compound & symmetry & case & measured & functional & remark & result \\
\hline
Zr$_{3}$CoNi$_{2}$Ga$_{3}$ & #189 & - & - & PET-OMat-S (machine-learned potential) & - & lowest optical-branch frequency at the BZ center (negative for an imaginary mode) 119.4 cm-1 \\
Mg$_{2}$Ge$_{2}$AsP$_{3}$ & #5 & - & - & DFT-PBEsol & - & longitudinal sound speed in the polycrystalline material 5.593 km/s; transverse sound velocity v$_{t}$ of the polycrystalline aggregate 2.943 km/s; θ$_{D}$ from the mean sound velocity 346.8 K \\
Sr2LaFe3O9 & P-3m1 & - & - & DFT-PBEsol & - & atomic volume 11 Å³ per atom \\
GePtO$_{4}$ & #109 & - & - & DD-r²SCANH & - & calculated direct band gap 3.057 eV \\
Rh$_{2}$Sb & #225 & - & - & DFT-PBEsol & - & formation energy per atom -0.3 eV per atom \\
TiCu2Sn & I4/mmm & - & - & HISS & - & calculated energy band gap 0.0 eV \\
AgHg$_{2}$I$_{5}$ & #1 & - & - & DFT-PBEsol & - & CBM effective mass 0.29 m₀ \\
Rb2GaF5 & P4/mmm & - & - & HISS & - & CBM effective mass 0.57 m₀ \\
Zn2Ge & Fm-3m & on the lattice of Zn2Si & - & MS-B86bl & - & electronic DOS in a window of about ±0.2 eV centered on the Fermi energy 0.195 states/eV per atom; Fermi-surface average of v$_{F}$ 10.61 10⁵ m/s \\
InGa$_{6}$P$_{7}$ & #119 & - & - & GW (G0W0@r²SCAN) & - & calculated energy band gap 1.9 eV \\
Rb$_{5}$Li$_{3}$O$_{4}$ & #215 & - & - & DFT-HSE06 & - & atomic volume 21 Å³ per atom \\
LaYCuZn & F-43m & - & - & DFT-PBEsol & without LO-TO splitting & maximum zone-center phonon frequency (no LO-TO splitting) 136 cm-1 \\
Ga4Al3Sb4As3 & R3m & - & - & DFT-PBEsol & - & atomic volume 26 Å³ per atom \\
RbNaZnO$_{2}$ & #15 & - & - & optB88-vdW & - & calculated direct band gap 1.917 eV \\
fluorite cadmium fluoride & - & - & volume = 13.03 Å³/atom (diffraction) & PET-MAD-S 1.6 (machine-learned potential) & - & atomic volume 13 Å³ per atom \\
Ga$_{3}$AlNSbAs$_{2}$ & #6 & - & - & DFT-PBEsol & - & atomic volume 20 Å³ per atom \\